Simulation summary

FrLuSe2 (P63/mmc) was studied in DD-r2SCANH, where its computed band gap equals 3.26 eV. Within r2SCAN, CsRbSn2O3 (R-3m) (-0.8% biaxial strain in the (10-10) plane) is found to have a volume of 24.8 Å³ per atom. Within HSE06, FeV4W3 (Im-3m) (sheared by +1.8% between the [110] and [001] axes) is found to have a lowest optical phonon at the zone centre (negative if imaginary) of 123.1 cm⁻¹. Experimentally, unstrained MoO3 (Pnma) has a volume of 12.69 Å³/atom (diffraction). molybdenum trioxide-II (P2_1/m) (+0.75% [001] uniaxial strain) was studied in r2SCAN+rVV10, where its volume equals 12.4 Å³ per atom. Within DSH, Al2Mg3O6 (R3m) is found to have a computed smallest direct gap of 7.435 eV. AuTiZr (Imma) was studied in revTPSS (remark: doubtful: it includes the strain energy of another functional's geometry), where its formation energy equals -0.33 eV per atom. C2Nb4PZn (P-6m2) was studied in PBEsol, where its bulk modulus equals 193 GPa. yttrium dialuminide (P6/mmm) (biaxial ε∥ = -2%, (0001) plane) was studied in LDA, where its density of states within about 0.2 eV of the Fermi level equals 0.402 states/eV per atom, its mean Fermi velocity equals 5.915 10⁵ m/s and its mean in-plane stress, positive in tension equals -3.639 GPa. Al3BNP3 (Cm) was studied in HSE06, where its computed band gap equals 0.91 eV. NaO6SbTi2 (C2/m) was studied in r2SCAN, where its mean electron effective mass equals 1.39 electron masses. Within r2SCAN, As4CdP4Zn3 (P1) is found to have a mean electron effective mass of 0.24 electron masses. Within LMBJ, hafnium titanate (I4_1md) (+3.6% [001] uniaxial strain) is found to have a computed smallest direct gap of 3.585 eV. Within r2SCAN+rVV10, N4NbTa2V (P4mm) (remark: not the ground state; doubtful) is found to have a density of states within about 0.2 eV of the Fermi level of 0.539 states/eV per atom. AgF6LiPb (P312) was studied in HSE06, where its lowest optical phonon at the zone centre (negative if imaginary) equals -40.77 cm⁻¹. Ba3O9PbZr2 (P-3m1) was studied in LAK, where its computed band gap equals 3.38 eV. In experiments on unstrained AuCsSe3 (C2/c), the highest zone-centre phonon is 243 cm⁻¹ (powder, far-IR absorption). Within r2SCAN, AuCsSe3 (C2/c) (sheared by +3.6% between the [001] and [010] axes) (remark: without LO-TO splitting) is found to have a highest zone-center phonon frequency of 237 cm⁻¹. Within HSE06, tungsten(III) chloride (R-3c) (remark: doubtful: a missing or small moment may come from starting with too little spin, or none) is found to have a density of states within about 0.2 eV of the Fermi level of 0.616 states/eV per atom. Mg2AlSn (I4/mmm) was studied in PET-MAD-S 1.6 (machine-learned potential), where its bulk modulus equals 52 GPa. GaBP2 (P3m1) (+3% biaxial strain in the (0001) plane, other dimensions held) was studied in HSE12s, where its computed smallest direct gap equals 0.997 eV. Within r2SCAN, GeO4Si (P1) is found to have a mean distance from Si to its 4 nearest neighbours of 1.620 Å. AlRh5 (P4/mmm) was studied in r2SCAN, where its resistivity from phonons at 300 K (in the basal plane) equals 12.24 μΩ cm, its resistivity from phonons at 300 K (along c) equals 19.85 μΩ cm, its electron-phonon coupling constant λ equals 0.428 and its electrons' mean free path at 300 K equals 4.921 nm. Within PBEsol, AsIn5Sb4 (Cm) is found to have an elastic Debye temperature of 201.4 K. Within PBEsol, Pb3Sn2Te6Zn (C2/m) (remark: doubtful: differences from other cells or methods may come from unequal k-meshes, smearings or other settings) is found to have a bulk modulus of 45 GPa. Au6Nb2Pb3Ta (Cmmm) was studied in LDA, where its density of states within about 0.4 eV of the Fermi level equals 0.612 states/eV per atom. Within r2SCAN+rVV10, Li3O4Rb5 (P-43m) (remark: doubtful: it includes the strain energy of another functional's geometry) is found to have an energy of mixing from Li2O and Rb2O in the Fm-3m structure of 443.4 meV/atom. Within PBEsol, Al2Se5 (I4/m) (biaxial ε∥ = +1%, (001) plane) is found to have a volume of 24.0 Å³ per atom. Within PET-OMAD-S (machine-learned potential), CaPdTe (I4_1md) (remark: without LO-TO splitting) is found to have a highest zone-center phonon frequency of 221 cm⁻¹. AsB3N2 (I-4m2) (+0.75% [110] uniaxial strain) was studied in PET-MAD-S 1.6 (machine-learned potential), where its volume equals 8.1 Å³ per atom. CaGeO3 perovskite (Pnma) (-0.75% biaxial strain in the (100) plane) was studied in r2SCAN (remark: without LO-TO splitting), where its highest zone-center phonon frequency equals 805 cm⁻¹. Cl6Cu2Zr (R3) was studied in r2SCAN+D3(BJ) (remark: doubtful), where its hole mass (harmonic mean over directions) equals 2.352 m_e. BaCdGaPt2 (I-4m2) was studied in HSE06, where its computed band gap equals 0.00 eV. AlInS5SeZn3 (R3) was studied in r2SCAN, where its volume equals 22.1 Å³ per atom.